Computed values

MoCs2Br5 [P4/mmm, no. 123]; DFT-r2SCAN (remark: not the ground state; without LO-TO splitting); highest zone-center phonon frequency 215 cm⁻¹
CuNbO3 [C2/m], +1.6% biaxial strain in the (001) plane; DFT-PBEsol (remark: without LO-TO splitting); highest zone-center phonon frequency 885 cm⁻¹
HfCu2Te3 [P2_1/m, no. 11]; DFT-r2SCAN (remark: without LO-TO splitting); highest zone-center phonon frequency 200 cm⁻¹
BaSi6N8O [Imm2, no. 44], -2.4% biaxial strain in the (001) plane; DFT-PBEsol (remark: without LO-TO splitting); highest zone-center phonon frequency 1179 cm⁻¹
magnesium boronitride [P4/mmm, no. 123]; DFT-PBEsol (remark: without LO-TO splitting); highest zone-center phonon frequency 1744 cm⁻¹
ZnCuNiMg [F-43m, no. 216], at 5 GPa; PET-OMat-S (machine-learned potential) (remark: without LO-TO splitting); highest zone-center phonon frequency 320 cm⁻¹
Zr2Hf [P6/mmm, no. 191], -1% biaxial strain in the (0001) plane; rev-vdW-DF2 (remark: without LO-TO splitting); highest zone-center phonon frequency 173 cm⁻¹
InIrNbLi [F-43m, no. 216]; PET-MAD-S 1.6+D3(BJ) (machine-learned potential) (remark: without LO-TO splitting); highest zone-center phonon frequency 378 cm⁻¹
Mg2SrH6 [P4/mmm, no. 123], at 12 GPa; DFT-HSE06 (remark: without LO-TO splitting); highest zone-center phonon frequency 2247 cm⁻¹
AlGa3As2Sb2 [R3m, no. 160], +2% uniaxial strain along [1-100]; DFT-r2SCAN (remark: without LO-TO splitting); highest zone-center phonon frequency 359 cm⁻¹
TiWS2Se2 [P-6m2, no. 187], on the lattice of WNbS2Se2; r²SCAN+D3(BJ) (remark: without LO-TO splitting); highest zone-center phonon frequency 417 cm⁻¹
Zn3Mg3S2Se4 [Cm, no. 8], -1% uniaxial strain along [010]; DFT-PBEsol (remark: without LO-TO splitting); highest zone-center phonon frequency 348 cm⁻¹
In3AlAsSb3 [Amm2]; DFT-r2SCAN (remark: without LO-TO splitting); highest zone-center phonon frequency 314 cm⁻¹
Hf2ZrRh [P4/mmm]; optB88-vdW (remark: without LO-TO splitting); highest zone-center phonon frequency 184 cm⁻¹
ZrGeO4 [I-4m2]; DFT-r2SCAN (remark: without LO-TO splitting); highest zone-center phonon frequency 730 cm⁻¹ [lab value: ZrGeO4 (I41/a): highest zone-centre phonon 802 cm⁻¹ (powder, Raman spectroscopy)]
TaTiHf2N [P4/mmm, no. 123]; DFT-PBEsol (remark: without LO-TO splitting); highest zone-center phonon frequency 604 cm⁻¹
RuPt2 [Immm]; DFT-PBEsol (remark: without LO-TO splitting); highest zone-center phonon frequency 182 cm⁻¹
Zn2InNi2Ca [P-3m1, no. 164], on the lattice of CaNi2AgZn2; DFT-PBEsol (remark: without LO-TO splitting); highest zone-center phonon frequency 233 cm⁻¹
Cs2LiAlCl6 [Fm-3m], +2.25% biaxial strain in the (111) plane, other dimensions held; DFT-PBEsol (remark: without LO-TO splitting); highest zone-center phonon frequency 329 cm⁻¹
AlCuRuNb [F-43m, no. 216]; DFT-HSE06 (remark: without LO-TO splitting); highest zone-center phonon frequency 283 cm⁻¹
Pd2WTi3 [Cmmm, no. 65], at 4.5 GPa; DFT-PBEsol (remark: without LO-TO splitting); highest zone-center phonon frequency 272 cm⁻¹
B6AlP5As2 [R3m, no. 160]; PET-OMat-S (machine-learned potential) (remark: without LO-TO splitting); highest zone-center phonon frequency 774 cm⁻¹
AlCa3O [Pm-3m, no. 221]; SOGGA (remark: without LO-TO splitting); highest zone-center phonon frequency 283 cm⁻¹
plumbic oxide [I4_1/amd, no. 141], +3% biaxial strain in the (100) plane, other dimensions held; DFT (LDA) (remark: without LO-TO splitting); highest zone-center phonon frequency 629 cm⁻¹ [lab value: unstrained PbO2 (P42/mnm): highest zone-centre phonon 653 cm⁻¹ (Raman)]